Calculations on Mn2ZnAl (P4/mmm) (+1.6% uniaxial strain along [001]) with PET-OMat-S (machine-learned potential) yield an average volume per atom of 13.4 A^3/atom. Calculations on KBSi2O6 (P212121) (at 4.5 GPa) with DFT (PBEsol) yield an average volume per atom of 11.5 A^3/atom. Experiment gives KBSi2O6 (P212121) at ambient pressure a volume of 12.23 Å³/atom (diffraction). Calculations on GaAl3N4 (P3m1) (+1.6% uniaxial strain along [0001], other dimensions held) with HSE06@PBE yield a calculated Eg (direct) of 4.499 eV. In experiments on Al0.75Ga0.25N (alloy, wurtzite, P63mc), the band gap is 5.25 eV (film, 300 K, deep-UV photoluminescence). With GW (G₀W₀@PBE), we obtain for zinc-blende AlAs (F-43m) (+2.4% uniaxial strain along [001], other dimensions held) a calculated Eg (direct) of 2.461 eV. Measurements on unstrained AlAs (F-43m) find a smallest direct gap of 3.0 eV (300 K). Calculations on CoNiTi₂O₆ (No. 146) (uniaxially strained by +3.6% along [0001]) with DFT (PBEsol) (remark: not the ground state) yield a maximum spin magnetic moment on a single atom of 2.395 Bohr magnetons, an energy difference ΔE with respect to the unstrained lattice of 7.777 meV/atom and a uniaxial normal stress (compression negative) of 7.112 GPa. Calculations on HfZrTi₂O₈ (No. 35) with DFT (PBEsol) (remark: doubtful: the result may have an error that comes from the set-up or the analysis) yield a CBM effective mass of 1.98 m0. Calculations on α-BeCl2 (Ibam) with MACE-MPA-0+D3(BJ) (machine-learned potential) yield a softest optical mode frequency at q = 0 (negative if unstable) of 63.30 cm-1. With r2SCAN meta-GGA, we obtain for GaAlP₂ (No. 8) a mh* (harmonic average over directions) of 0.366 m0. With DFT (PBEsol), we obtain for Ge3Si2 (R3m) a ΔHf of 0.01 eV/atom. With DFT (PBE), we obtain for glaserite-type K₃NaCr₂O₈ (uniaxially strained by -2% along [0001]) a mean transverse strain ε_trans of 0.396 %. With SevenNet-0 (machine-learned potential), we obtain for AlGaZnO₄ (No. 74) an average volume per atom of 10.3 A^3/atom. Calculations on rubidium hexafluoroarsenate (No. 148) with PET-OMat-S+D3(BJ) (machine-learned potential) yield an average volume per atom of 16.4 A^3/atom. With DFT (PBEsol), we obtain for K₂ZnC₂O₆ (No. 166) an average volume per atom of 12.0 A^3/atom. Calculations on Ru₄Ge₃Sn (No. 146) with PBE+rVV10L (remark: doubtful: it includes the strain energy of another functional's geometry) yield a ΔHf of -0.20 eV/atom. Calculations on YScV₂O₆ (No. 164) (spin-paired calculation) with DFT (PBE) yield an a-axis length of 3.350 Å, a lattice constant c of 12.20 Å, a density ρ of 4.646 g/cc and a mean distance to the closest neighbouring atom of 2.013 Å. Calculations on AlTiO₃ (No. 156) with DFT-LDA yield a magnetic moment per atom of 0.20 Bohr magnetons per atom.